Calculated properties

Ru3Rh2Al5 (P2/m)
functional: HSE
volume: 13.1 Å³/atom

Ca<sub>3</sub>Zn<sub>2</sub>Ga intermetallic (P4/mmm, no. 123), -0.5% (100) biaxial strain
functional: HISS
volume: 25.2 Å³/atom

InGa2P3 (C2/m)
functional: GFN1-xTB (tight binding)
volume: 24.0 Å³/atom

ZrPdAg intermetallic (I4mm, no. 107)
functional: GGA-PBEsol
volume: 17.5 Å³/atom

RbKTl2Cu4Te4 (C2/m)
functional: HISS
volume: 29.3 Å³/atom

YScV2O8 (I-4m2)
functional: PET-OMAD-S (machine-learned potential)
volume: 12.4 Å³/atom

Mg<sub>2</sub>HgO<sub>3</sub> (magnesium mercury oxide) (I4/mmm, no. 139)
functional: PET-OMAD-S (machine-learned potential)
volume: 11.4 Å³/atom

Ta<sub>3</sub>Si (tantalum silicide) (I4/mmm, no. 139)
functional: GGA-PBEsol
volume: 16.6 Å³/atom

PdCu4Sb (F-43m)
functional: SCAN
volume: 13.6 Å³/atom

B<sub>2</sub>NP (Pmn2<sub>1</sub>, no. 31)
functional: PBEsol+D3
volume: 8.6 Å³/atom

Pt3GeSi2 (C222)
functional: HSE12s
remark: doubtful
volume: 15.9 Å³/atom

Zr<sub>2</sub>GeTiO<sub>8</sub> (I-4, no. 82)
functional: r2SCAN+rVV10
volume: 10.5 Å³/atom

CaCoS<sub>2</sub>O<sub>8</sub> (C2/m, no. 12)
functional: r2SCAN+rVV10
volume: 12.1 Å³/atom

Ba<sub>2</sub>Zn<sub>3</sub>Sn intermetallic (Pmm2, no. 25)
functional: PBEsol+D3(BJ)
volume: 27.5 Å³/atom

InGaSSe (R3m, no. 160), -1% (0001) biaxial strain
functional: r2SCAN+D4
volume: 25.0 Å³/atom

Cs2AgIrCl6 (Fm-3m)
functional: DFT-LDA
volume: 24.0 Å³/atom

AlBiO4 (Cmmm)
functional: PBEsol+D3
volume: 11.2 Å³/atom

Zr<sub>2</sub>Ir<sub>3</sub>Ga<sub>2</sub> intermetallic (R-3m, no. 166)
functional: PET-OMat-S (machine-learned potential)
volume: 17.8 Å³/atom

In<sub>2</sub>Al<sub>2</sub>NSb<sub>3</sub> (P-4m2, no. 115)
functional: GAM
volume: 28.4 Å³/atom

kesterite Cu2ZnGeS4 (I-4), -3% biaxial strain in the (110) plane
functional: GGA-PBEsol
volume: 17.5 Å³/atom

Sn<sub>4</sub>TiS<sub>4</sub>Se<sub>6</sub> (P3m1, no. 156), +2.25% (0001) biaxial strain
functional: DFT-LDA
volume: 23.3 Å³/atom

ScTiZr<sub>6</sub>Cu<sub>4</sub> intermetallic (I4mm, no. 107)
functional: HSEsol
volume: 18.4 Å³/atom

magnesium molybdate (Cmcm, no. 63)
functional: r2SCAN+rVV10
volume: 12.8 Å³/atom
observed: MgMoO4 (C2/m): volume 13.23 Å³/atom (293 K, diffraction)

Rb2K2Na4SeS3 (I4mm)
functional: r²SCAN
volume: 27.7 Å³/atom

Mg<sub>2</sub>Sc<sub>2</sub>Cu intermetallic (I4/mmm, no. 139)
functional: SevenNet-0 (machine-learned potential)
volume: 21.2 Å³/atom

GaBAl4N6 (Cm)
functional: GGA-PBEsol
volume: 9.8 Å³/atom

magnesium metastannate (P2<sub>1</sub>/m, no. 11), uniaxial strain ∥ [010]: -0.8%
functional: r²SCAN
volume: 13.0 Å³/atom

Ta<sub>3</sub>Hg intermetallic (Pm-3n, no. 223)
functional: r²SCAN
volume: 18.4 Å³/atom

chalcopyrite copper indium sulfide (I-42d, no. 122)
functional: BEEF-vdW
volume: 22.3 Å³/atom
observed: volume 21.20 Å³/atom (diffraction)

Ag<sub>3</sub>TaSe<sub>4</sub> (silver tantalum selenide) (P-43m, no. 215)
functional: optB88-vdW
volume: 29.8 Å³/atom

Rh2GaB2 (I4/mmm)
functional: DFT-LDA
volume: 10.7 Å³/atom

Ti<sub>2</sub>ZnPb intermetallic (P4/mmm, no. 123)
functional: GGA-PBEsol
volume: 17.3 Å³/atom